Benchmark for BiB2O4F (P32)

### Volume
| source | value | notes |
|---|---|---|
| HSE06 | 10.64 Å³/atom | calculated |
| r2SCAN | 10.55 Å³/atom | calculated |
| experiment | 10.52 Å³/atom | diffraction |